Q: What does DFT-PBEsol give for Ag3Se4Zr (Fmm2, #42)?
A: The DOS near EF (about ±0.4 eV) is 0.631 states/eV per atom.

Task: estimate the OFR2 result for Ba3Ni2O6 (I4/mmm, #139) (remark: doubtful: the average over energy may be far from the value at the Fermi level itself, and can even change the other way).
Answer: DOS near EF (about ±0.4 eV) 0.550 states/eV per atom

Task: estimate the r2SCAN-L result for Fe2Al9 (P21/c).
Answer: DOS near EF (about ±0.4 eV) 0.469 states/eV per atom

Q: What does hybrid DFT (HSE06) give for Co3Pd2 (R-3m, #166) (alternating spin-up and spin-down (11-20) planes)?
A: The DOS near EF (about ±0.4 eV) is 0.349 states/eV per atom and the largest single-site spin moment (m_max) is 2.400 Bohr magnetons.

Q: What does hybrid DFT (HSE06) give for TlInSn2Bi2 (Cm) (remark: doubtful)?
A: The DOS near EF (about ±0.4 eV) is 0.421 states/eV per atom.

Task: estimate the rev-vdW-DF2 result for MoPt2S8Sn (P2/m, #10) (lattice fixed to that of SnPt2MoSe8).
Answer: DOS near EF (about ±0.4 eV) 0.375 states/eV per atom

Task: estimate the HISS result for Au2Si2U (I4/mmm, #139).
Answer: DOS near EF (about ±0.4 eV) 0.181 states/eV per atom and largest single-site spin moment (m_max) 2.725 Bohr magnetons
In experiments on it, the ordered moment is 0.9 μB (for U, give or take 0.1, in an up-up-down pattern of equal moments, at 2 K, by neutron diffraction and magnetisation, on a single crystal).

Task: estimate the DFT-PBEsol result for Ga8C4S2TeSe (Imm2) (on the lattice of Sc8C4S2TeSe).
Answer: DOS near EF (about ±0.4 eV) 0.214 states/eV per atom

Task: estimate the BEEF-vdW result for MnAg4Sn (R3m).
Answer: DOS near EF (about ±0.4 eV) 0.346 states/eV per atom and largest single-site spin moment (m_max) 4.192 Bohr magnetons

Task: estimate the hybrid DFT (HSE06) result for Ge3Sc5 (P63/mcm, #193) (remark: doubtful: the average over energy may be far from the value at the Fermi level itself, and can even change the other way).
Answer: DOS near EF (about ±0.4 eV) 0.420 states/eV per atom

Task: estimate the DFT (LDA) result for FeIn5 (I4/mcm, #140).
Answer: DOS near EF (about ±0.4 eV) 0.729 states/eV per atom, spin polarization near the Fermi level -51.00 % and largest single-site spin moment (m_max) 2.275 Bohr magnetons

Q: What does mTASK give for Ga2Ni3Sc (P63/mmc, #194) (uniaxially strained by -1% along [0001])?
A: The DOS near EF (about ±0.4 eV) is 0.419 states/eV per atom.

Task: estimate the DFT-PBEsol result for Cr5Nb6Ni (Immm, #71) (lattice fixed to that of Nb6Mo5Ni).
Answer: DOS near EF (about ±0.4 eV) 1.098 states/eV per atom, shear modulus (VRH average) 41.56 GPa, VRH-averaged elastic modulus E 113.0 GPa, ν (Hill average) 0.359, vL (polycrystal) 4.996 km s⁻¹ and polycrystalline shear wave velocity 2.340 km s⁻¹

Q: What does DFT-PBEsol give for AlN7Sc6 (I4/mmm, #139) (6 GPa)?
A: The DOS near EF (about ±0.4 eV) is 0.035 states/eV per atom.

Task: estimate the SOGGA result for Al7NiRh2Ru4 (C2/m, #12) (6 GPa).
Answer: DOS near EF (about ±0.4 eV) 0.329 states/eV per atom

Q: What does DFT (r2SCAN) give for Cs2MoI3Br3 (P-3m1) (-2% biaxial strain in the (0001) plane)?
A: The DOS near EF (about ±0.4 eV) is 0.484 states/eV per atom, the spin polarization near the Fermi level is 75.60 %, the largest single-site spin moment (m_max) is 1.928 Bohr magnetons, the ΔE vs. the undeformed cell is 3.895 meV atom⁻¹ and the average in-plane normal stress (+ tensile, − compressive) is -0.753 GPa.